{"formula": "WTaCo8Al2", "sg": "P3m1", "xc": "WC", "mean density of states in a window of roughly ±0.4 eV centred on EF [states/eV per atom]": 1.257, "DOS spin polarization near EF [%]": -5.67, "max. atomic spin moment ms [μB]": 0.545}
{"formula": "LiYNiSn", "sg": "F-43m", "xc": "DFT (PBEsol)", "Poisson's ratio (Voigt–Reuss–Hill average)": 0.221, "polycrystalline P-wave velocity [km s⁻¹]": 5.072, "isotropic aggregate VS [km s⁻¹]": 3.037, "Debye temperature ΘD from the average sound velocity [K]": 389.4, "reciprocal of the direction-averaged inverse hole effective mass [mₑ]": 0.320}
{"formula": "La2Mn3ZnGe4", "sg": "P-4m2, no. 115", "xc": "SevenNet-l3i5 (machine-learned potential)", "C44 [GPa]": 37.26, "Poisson's ratio (Voigt–Reuss–Hill average)": 0.298, "polycrystalline P-wave velocity [km s⁻¹]": 4.034, "isotropic aggregate VS [km s⁻¹]": 2.162, "Debye temperature ΘD from the average sound velocity [K]": 269.7}
{"formula": "Ti5Ni3", "sg": "P4/mmm, no. 123", "case": "biaxially strained by +2.4% in the (001) plane", "xc": "DFT (LDA)", "mean density of states in a window of roughly ±0.2 eV centred on EF [states/eV per atom]": 1.129}
{"formula": "Ba2WO5", "sg": "Pnma, no. 62", "case": "sheared by +1.5% between the [001] and [100] axes", "xc": "DFT (PBEsol)", "remark": "doubtful", "electron band mass [mₑ]": 1.17}
{"formula": "ordered Sn0.5Si0.5N", "sg": "Ima2, no. 46", "case": "under an applied pressure of 5 GPa", "xc": "DFT (r2SCAN)", "a [Å]": 5.434, "b lattice parameter [Å]": 7.402, "c lattice constant [Å]": 4.861, "ρ_calc [g/cm³]": 5.939, "average nearest-neighbor distance [Å]": 1.864, "smallest first-neighbour distance of nitrogen [Å]": 1.711}
{"formula": "CoAu3In3Sn", "sg": "Pmm2, no. 25", "case": "NM calculation", "xc": "DFT (PBEsol)", "a [Å]": 3.531, "b lattice parameter [Å]": 4.259, "c lattice constant [Å]": 10.31, "ρ_calc [g/cm³]": 11.92, "average nearest-neighbor distance [Å]": 2.725}
{"formula": "Au2Ag2Ga", "sg": "P4/mbm, no. 127", "case": "uniaxial [110] strain of -1%", "xc": "DFT (PBEsol)", "mean density of states in a window of roughly ±0.2 eV centred on EF [states/eV per atom]": 0.319, "longitudinal stress in uniaxial tension (+) or compression (−) [GPa]": -1.043}
{"formula": "CaCo5", "sg": "P6/mmm", "xc": "SevenNet-l3i5 (machine-learned potential)", "remark": "without LO-TO splitting", "ω_max(Γ) [cm-1]": 273}
{"formula": "VGaF3", "sg": "Pm-3m", "case": "+1% biaxial strain in the (001) plane", "xc": "DFT (PBEsol)", "max. atomic spin moment ms [μB]": 2.237, "elastic strain energy [meV/atom]": 1.544, "average in-plane normal stress (+ tensile, − compressive) [GPa]": 1.806}
{"formula": "ordered In0.5Ga0.5As", "sg": "P-4m2, no. 115", "case": "fixed InGaSb2 cell", "xc": "DFT (PBEsol)", "bulk modulus [GPa]": 17}
{"formula": "Ti4Ga2GeC", "sg": "P-3m1, no. 164", "xc": "DFT (r2SCAN)", "a [Å]": 3.016, "c lattice constant [Å]": 15.32, "ρ_calc [g/cm³]": 5.718, "average nearest-neighbor distance [Å]": 2.511}
{"formula": "Hf3Zr3Ge2Si", "sg": "P-62m, no. 189", "xc": "r2SCAN+rVV10", "remark": "doubtful: it includes the strain energy of another functional's geometry", "formation energy from the elements [eV per atom]": -0.72}
{"formula": "Ba3Zn2Sn4", "sg": "C2/m, no. 12", "xc": "optB88-vdW", "mean density of states in a window of roughly ±0.2 eV centred on EF [states/eV per atom]": 0.256}
{"formula": "R-niobia", "case": "uniaxial [001] strain of +1.2%", "xc": "hybrid DFT (HSE06)", "mean lateral strain ε_lat [%]": -0.189}
{"formula": "Nb3Cr5C4", "sg": "P4mm", "case": "no spin", "xc": "optPBE-vdW", "remark": "doubtful: it includes the strain energy of another functional's geometry", "total energy with respect to the ferromagnetically initialized calculation [meV per Cr atom]": 39.36}
{"formula": "PbHgSe2", "sg": "P3m1, no. 156", "xc": "DFT (PBEsol)", "calculated bandgap energy [eV]": 0.36}
{"formula": "UGeS", "sg": "P4/nmm, no. 129", "xc": "MACE-MPA-0 (machine-learned potential)", "volume [Å³/atom]": 19.6, "expt.": "volume 20.11 Å³/atom (diffraction)"}
{"formula": "Cu2SiSe3", "sg": "Cc, no. 9", "case": "biaxially strained by +2.25% in the (010) plane", "xc": "MN15-L", "calculated lowest direct band-gap energy E_dir [eV]": 0.963}
{"formula": "C10H4Cl2N4S4", "sg": "P21/c, no. 14", "xc": "DFT (LDA)", "electron band mass [mₑ]": 1.44}
{"formula": "In2Au4SbBi", "sg": "Cccm, no. 66", "xc": "rMS-RPBEl", "remark": "doubtful: it includes the strain energy of another functional's geometry", "ΔE relative to the Fmmm configuration [meV/atom]": 10.62}
{"formula": "21R-carborundum", "case": "sheared by +2.25% between the [1-100] and [11-20] axes", "xc": "DFT (PBEsol)", "reciprocal of the direction-averaged inverse hole effective mass [mₑ]": 0.673, "elastic strain energy [meV/atom]": 3.101, "shearing stress [GPa]": 4.266, "expt.": "unstrained SiC (alpha, wurtzite, P63mc): hole mass 1 m_e (300 K)"}
{"formula": "Sr2NiCuAs2", "sg": "P-6m2", "xc": "DFT (LDA)", "volume [Å³/atom]": 20.5}
{"formula": "CdGeIn2O5", "sg": "P3m1", "xc": "r2SCAN+rVV10", "a [Å]": 3.336, "c lattice constant [Å]": 12.35, "ρ_calc [g/cm³]": 6.900, "average nearest-neighbor distance [Å]": 2.232}